Within DFT-PBE, Co2RhFe3 in Pmma (under uniaxial strain of +0.8% in the [001] direction) is found to have a largest Co–ligand distance in the first coordination shell of 2.969 Å and an average strain perpendicular to the loading direction of -0.320 %.
Y3LaO6 in R3 (biaxially strained by +1.2% in the (0001) plane) was studied in DFT-PBEsol, where its volume equals 15.0 Å³/atom.
TiTaCu6 in Pmm2 was studied in DFT-r2SCAN, where its E_f equals 0.00 eV atom⁻¹.
Within DFT-PBEsol, Ag3Ca3AsP2 in P-62m (P-62m ordering, 44% unlike pairs) is found to have an energy per atom referenced to the P-62m-ordered phase with 67% unlike pairs of 4.777 meV/atom.
In the lab, unstrained MgGeO3 (C2/c) shows a volume of 10.88 Å³/atom (293 K, diffraction). Within rigid-ion Morse (force field), MgGeO3 in C2/m (+2% biaxial strain in the (001) plane) is found to have a volume of 11.4 Å³/atom.
cubic BAs in F-43m ((001)-plane biaxial strain: +1%, cell clamped out of plane) was studied in DFT-PBE, where its strain energy E_s equals 2.770 meV/atom and its average in-plane normal stress (+ tensile, − compressive) equals 3.165 GPa.
HfSSe in P3m1 (biaxially strained by +0.5% in the (0001) plane) was studied in DFT-r2SCAN, where its computed bandgap equals 0.94 eV.
AlGaIn2O6 in R3 (biaxially strained by +2% in the (11-20) plane) was studied in SevenNet-l3i5 (machine-learned potential), where its volume equals 11.5 Å³/atom.
Within DFT-PBEsol, CdZn4S5 in R3m is found to have an a-axis length of 3.842 Å, a unit-cell parameter c of 47.59 Å, a calculated density of 4.375 g/cm³, an average nearest-neighbour interatomic distance of 2.336 Å, a minimum first-shell distance around Cd of 2.467 Å and a largest Cd–ligand distance in the first coordination shell of 2.507 Å.
CuZnTi2O6 in R3 was studied in MACE-MPA-0 (machine-learned potential), where its stiffness matrix element C11 equals 232.8 GPa, its stiffness matrix element C12 equals 197.1 GPa, its stiffness matrix element C13 equals 113.9 GPa, its stiffness matrix element C33 equals 231.3 GPa and its stiffness matrix element C44 equals 24.32 GPa.
In experiments on BP (F-43m), the Poisson's ratio is 0.19. Within DFT (LDA), BP in P-6m2 is found to have a stiffness matrix element C33 of 25.43 GPa, a stiffness matrix element C44 of 7.13 GPa and a VRH Poisson's ratio of 0.233.
In3P2As in Pmn21 was studied in DFT (LDA) (remark: doubtful: it includes the strain energy of another functional's geometry), where its E_f equals -0.21 eV atom⁻¹.
Within DFT-PBE, LiAgMn2O4 in P2/m (spins ferromagnetic) is found to have a maximum atom-resolved spin moment of 3.583 μB.
Within DFT-PBEsol, MoTaHfC3 in P-3m1 (P-3m1 ordering, 0% unlike pairs) is found to have a density of states N(E) averaged over approximately E_F ± 0.4 eV of 0.345 states/eV per atom and an energy relative to the P3m1 ordering of 17.22 meV/atom.
ZnHgS2 in P-4m2 was studied in Stillinger-Weber (force field), where its B_0 equals 77 GPa.
Measurements on GaN (P63mc) find a band gap of 3.44 eV (direct). Within PBE0@PBE, GaN in P6_3/mmc is found to have a computed bandgap of 3.18 eV.
CrV2N3 in Immm was studied in SevenNet-l3i5 (machine-learned potential), where its volume equals 8.8 Å³/atom.
Sn2W2SSe7 in P3m1 was studied in DFT-PBE (remark: doubtful: it includes the strain energy of another functional's geometry), where its E_f equals -0.17 eV atom⁻¹.
Within PET-OMat-S (machine-learned potential), TiTaCo6 in P4/mmm is found to have a volume of 11.7 Å³/atom.
Within DFT-PBE, ZnMgO2 in R-3m (biaxially strained by -2.4% in the (0001) plane) is found to have a volume of 9.6 Å³/atom.
Within PET-MAD-S 1.6 (machine-learned potential), TiZrHfN3 in P3m1 is found to have a G_VRH of 140.4 GPa, an E_VRH of 347.6 GPa, a stiffness matrix element C11 of 390.7 GPa, a stiffness matrix element C12 of 111.2 GPa, a stiffness matrix element C13 of 153.8 GPa and a stiffness matrix element C33 of 371.7 GPa.
Measurements on Si0.5Ge0.5 (alloy, amorphous) find an optical gap of 1.43 eV (film, hydrogenated a-Si,Ge:H, about 50 at.% Ge, magnetron sputtered, Tauc plot). Within DFT-PBEsol, SiGe in Cm ((001)-plane biaxial strain: +3.6%, cell clamped out of plane) (remark: doubtful: the gap is so narrow that the bands may be crossed or inverted) is found to have a computed bandgap of 0.10 eV.
In the lab, CdS (wurtzite, zincblende) shows a density of 4.82 g/cm³ (300 K). Within DFT-PBEsol, CdS in P6_3mc is found to have a calculated density of 4.835 g/cm³, an average nearest-neighbour interatomic distance of 2.526 Å, an a-axis length of 4.126 Å, a unit-cell parameter c of 26.92 Å and a mean distance between the cadmium site and the 4 closest atoms of 2.526 Å.
Al6Cu5Ir in Pmmm was studied in MACE-MPA-0 (machine-learned potential) (remark: without LO-TO splitting), where its maximum zone-center phonon frequency (no LO-TO splitting) equals 343 1/cm.